DFT results

Si4GeC3 in P-43m, +2% biaxial strain in the (001) plane
functional: GGA-PBEsol
mass density: 3.533 g/cc
mean nearest-neighbour distance: 2.008 Å
shortest Si–X distance (X in the first shell): 1.974 Å
longest center-to-vertex distance in the Si coordination polyhedron: 2.226 Å
out-of-plane strain normal to (001): -1.609 %

GeZrO4 in P-4m2, No. 115
functional: GGA-PBE
mass density: 5.719 g/cc
mean nearest-neighbour distance: 1.963 Å
unit-cell parameter a: 3.468 Å
c: 5.502 Å
mean bond length between the Ge site and its 4 nearest neighbours: 1.933 Å

LiGaF4 in P-43m
functional: GGA-PBEsol
mass density: 3.360 g/cc
mean nearest-neighbour distance: 1.801 Å
unit-cell parameter a: 4.225 Å
mean bond length between the Ga site and its 4 nearest neighbours: 1.786 Å

Pb3C2Ge in I-4m2, No. 119
functional: GGA-PBEsol
mass density: 8.814 g/cc
mean nearest-neighbour distance: 2.395 Å
unit-cell parameter a: 3.884 Å
c: 17.94 Å
average distance from the Pb site to its first coordination shell: 2.334 Å

PbSi4CGe4 in Imm2, No. 44
functional: r²SCAN
mass density: 5.017 g/cc
mean nearest-neighbour distance: 2.313 Å
unit-cell parameter a: 3.778 Å
unit-cell parameter b: 3.915 Å
c: 27.84 Å
mean bond length between the Pb site and its 2 nearest neighbours: 2.371 Å

Sr2InTaO6 in Fm-3m
functional: GGA-PBE
mass density: 6.702 g/cc
mean nearest-neighbour distance: 2.189 Å
unit-cell parameter a: 8.252 Å
minimum In–neighbor distance d_min: 2.138 Å
experimental value: a = 8.212 Å (diffraction)

cubic CsSnBr3 in Pm-3m, +2% uniaxial strain along [110]
functional: GGA-PBE
mass density: 3.929 g/cc
mean nearest-neighbour distance: 3.192 Å
shortest Cs–X distance (X in the first shell): 4.125 Å
longest center-to-vertex distance in the Cs coordination polyhedron: 4.263 Å
⟨ε⊥⟩: -0.703 %

YLuZr2O7 in Imma, No. 74
functional: GGA-PBEsol
mass density: 6.614 g/cc
mean nearest-neighbour distance: 2.119 Å
unit-cell parameter a: 7.345 Å
unit-cell parameter b: 7.348 Å
c: 10.39 Å
mean bond length between the Y site and its 8 nearest neighbours: 2.416 Å

HfNb3Si4 in Pm, No. 6
functional: GGA-PBE
mass density: 7.417 g/cc
mean nearest-neighbour distance: 2.531 Å
unit-cell parameter a: 5.101 Å
unit-cell parameter b: 3.767 Å
c: 6.637 Å
β angle of the conventional unit cell: 90.54 deg

AuFeOTe in Cmme, No. 67
functional: GGA-PBE
mass density: 8.515 g/cc
mean nearest-neighbour distance: 2.429 Å
unit-cell parameter a: 5.581 Å
unit-cell parameter b: 5.666 Å
c: 9.778 Å
mean bond length between the Te site and its 13 nearest neighbours: 3.333 Å

Pt10In2CTe in Pmmm, No. 47
functional: GGA-PBE
mass density: 16.49 g/cc
mean nearest-neighbour distance: 2.527 Å
unit-cell parameter a: 4.183 Å
unit-cell parameter b: 7.138 Å
c: 7.822 Å
mean bond length between the Te site and its 8 nearest neighbours: 2.637 Å

cubic SrTiO3 in Pm-3m
functional: GGA-PBE
mass density: 4.989 g/cc
mean nearest-neighbour distance: 2.132 Å
unit-cell parameter a: 3.938 Å
mean bond length between the Ti site and its 6 nearest neighbours: 1.969 Å
experimental value: density = 5.117 g/cm³ (single crystal), a = 3.905 Å (cubic perovskite, bulk)

GaAl4Sb5 in R3m, No. 160
functional: GGA-PBEsol
mass density: 4.495 g/cc
mean nearest-neighbour distance: 2.660 Å
unit-cell parameter a: 4.349 Å
c: 53.22 Å
mean bond length between the Sb site and its 4 nearest neighbours: 2.662 Å

ZrSSe in P-3m1, No. 164
functional: rev-vdW-DF2
mass density: 4.710 g/cc
mean nearest-neighbour distance: 2.608 Å
unit-cell parameter a: 3.710 Å
c: 11.96 Å
mean bond length between the Zr site and its 6 nearest neighbours: 2.632 Å

Cu6AlGe in Pmm2, No. 25
functional: GGA-PBEsol
mass density: 8.238 g/cc
mean nearest-neighbour distance: 2.559 Å
unit-cell parameter a: 4.168 Å
unit-cell parameter b: 5.176 Å
c: 4.493 Å
mean bond length between the Ge site and its 12 nearest neighbours: 2.581 Å

PtSTe in Cm
functional: GGA-PBEsol
mass density: 9.200 g/cc
mean nearest-neighbour distance: 2.491 Å
unit-cell parameter a: 18.80 Å
unit-cell parameter b: 3.815 Å
c: 5.364 Å
β angle of the conventional unit cell: 93.10 deg

PtGe in P63/mmc, No. 194
functional: r²SCAN
mass density: 12.97 g/cc
mean nearest-neighbour distance: 2.591 Å
unit-cell parameter a: 3.835 Å
c: 5.382 Å
mean bond length between the Ge site and its 6 nearest neighbours: 2.591 Å

PtPdSi2 in Pmc21
functional: DFT-LDA
mass density: 10.20 g/cc
mean nearest-neighbour distance: 2.414 Å

Se in P3121, No. 152
functional: DFT-LDA
mass density: 5.695 g/cc
mean nearest-neighbour distance: 2.451 Å
unit-cell parameter a: 3.942 Å
c: 5.133 Å
mean bond length between the Se site and its 2 nearest neighbours: 2.451 Å
experimental value: a = 4.35, c = 4.95 Å (hexagonal, X-ray diffraction); Se (phase not stated): density = 4.81 g/cm³ (printed as specific gravity)

In2GaYN4 in P3m1, No. 156
functional: GGA-PBEsol
mass density: 6.132 g/cc
mean nearest-neighbour distance: 2.092 Å
unit-cell parameter a: 3.506 Å
c: 22.60 Å
mean bond length between the Y site and its 4 nearest neighbours: 2.200 Å

TiRhAl2 in Pmc21, No. 26
functional: GGA-PBEsol
mass density: 5.837 g/cc
mean nearest-neighbour distance: 2.620 Å
unit-cell parameter a: 4.336 Å
unit-cell parameter b: 5.367 Å
c: 5.006 Å
mean bond length between the Rh site and its 12 nearest neighbours: 2.768 Å

TaSbO5 in Cmcm, No. 63
functional: GGA-PBE
mass density: 4.884 g/cc
mean nearest-neighbour distance: 1.902 Å
unit-cell parameter a: 7.495 Å
unit-cell parameter b: 9.284 Å
c: 7.479 Å
mean bond length between the Sb site and its 5 nearest neighbours: 1.907 Å

MgCdGe2O6 in R3, No. 146
functional: GGA-PBE
mass density: 5.751 g/cc
mean nearest-neighbour distance: 1.955 Å
unit-cell parameter a: 5.113 Å
c: 14.46 Å
mean bond length between the Ge site and its 6 nearest neighbours: 1.941 Å

PdNi3Si2 in P-3m1, No. 164
functional: GGA-PBE
mass density: 7.875 g/cc
mean nearest-neighbour distance: 2.390 Å
unit-cell parameter a: 3.948 Å
c: 5.291 Å
mean bond length between the Pd site and its 14 nearest neighbours: 2.686 Å

WVS2Se2 in P-6m2, No. 187
functional: PBE+D3(BJ)
mass density: 6.985 g/cc
mean nearest-neighbour distance: 2.444 Å
unit-cell parameter a: 3.219 Å
c: 12.10 Å
mean bond length between the W site and its 6 nearest neighbours: 2.524 Å

TiSiC2 in P63mc, No. 186
functional: GGA-PBEsol
mass density: 3.595 g/cc
mean nearest-neighbour distance: 1.912 Å
unit-cell parameter a: 3.222 Å
c: 10.27 Å
mean bond length between the Ti site and its 4 nearest neighbours: 2.001 Å

Heusler MnFe2Al, +1.6% uniaxial strain along [110]
functional: GGA-PBEsol
remark: not the ground state
mass density: 7.254 g/cc
mean nearest-neighbour distance: 2.419 Å
shortest Mn–X distance (X in the first shell): 2.418 Å
longest center-to-vertex distance in the Mn coordination polyhedron: 2.447 Å
⟨ε⊥⟩: -0.340 %

PbBiSbSe4 in R3m
functional: rev-vdW-DF2
mass density: 7.102 g/cc
mean nearest-neighbour distance: 2.889 Å
unit-cell parameter a: 4.172 Å
c: 39.74 Å
mean bond length between the Pb site and its 3 nearest neighbours: 2.858 Å

TiC in R3m, No. 160
functional: GGA-PBEsol
mass density: 3.769 g/cc
mean nearest-neighbour distance: 1.859 Å
unit-cell parameter a: 3.278 Å
c: 34.01 Å
average distance from the Ti site to its first coordination shell: 2.025 Å
experimental value: TiC (cubic fcc, Fm-3m): density = 4.91 g/cm³

YSc2GaN4 in Cm, No. 8
functional: GGA-PBEsol
mass density: 5.473 g/cc
mean nearest-neighbour distance: 2.209 Å
unit-cell parameter a: 20.68 Å
unit-cell parameter b: 3.207 Å
c: 5.599 Å
β angle of the conventional unit cell: 95.59 deg

ZrO2 in Pca21, No. 29
functional: GGA-PBEsol
mass density: 6.119 g/cc
mean nearest-neighbour distance: 2.060 Å
unit-cell parameter a: 5.247 Å
unit-cell parameter b: 5.039 Å
c: 5.060 Å
minimum Zr–neighbor distance d_min: 2.029 Å
experimental value: a = 5.26, b = 5.068, c = 5.077 Å (diffraction, on the paper's own axes); ZrO2 (baddeleyite, P21/c): density = 5.7 g/cm³ (specific gravity)

PtCo3GeSi3 in R3, No. 146
functional: GGA-PBE
mass density: 8.998 g/cc
mean nearest-neighbour distance: 2.382 Å
unit-cell parameter a: 6.463 Å
c: 8.094 Å
mean bond length between the Pt site and its 13 nearest neighbours: 2.661 Å